Simulation summary

1. CdZnS2 in P-4m2, -3% uniaxial strain along [100]: MACE-MPA-0 (machine-learned potential) volume per atom 22.8 Å³/atom
2. half-Heusler NbCoSb: DFT (r2SCAN) volume per atom 17.4 Å³/atom
3. Sn5Ge6Si3 in #160, -1.5% biaxial strain parallel to (0001): GFN1-xTB (tight binding) volume per atom 26.2 Å³/atom
4. MoVC2 in #51: DFT (PBE) volume per atom 10.0 Å³/atom
5. alabandite (MnS), under 3 GPa: r2SCAN+rVV10 (remark: not the ground state) volume per atom 16.8 Å³/atom; vs experiment: MnS (Fm-3m) at ambient pressure: volume = 17.82 Å³/atom (diffraction)
6. α-Sn: MACE-MPA-0 (machine-learned potential) volume per atom 35.8 Å³/atom; vs experiment: volume = 34.19 Å³/atom (diffraction)
7. Fe in I4/mmm, +1% biaxial strain in the (001) plane: MACE-MPA-0 (machine-learned potential) volume per atom 10.4 Å³/atom; vs experiment: unstrained Fe (Im-3m): volume = 11.64 Å³/atom (10 K, diffraction)
8. BeSnSi2P4 in #82, under 4 GPa: PET-MAD-S 1.6 (machine-learned potential) volume per atom 18.5 Å³/atom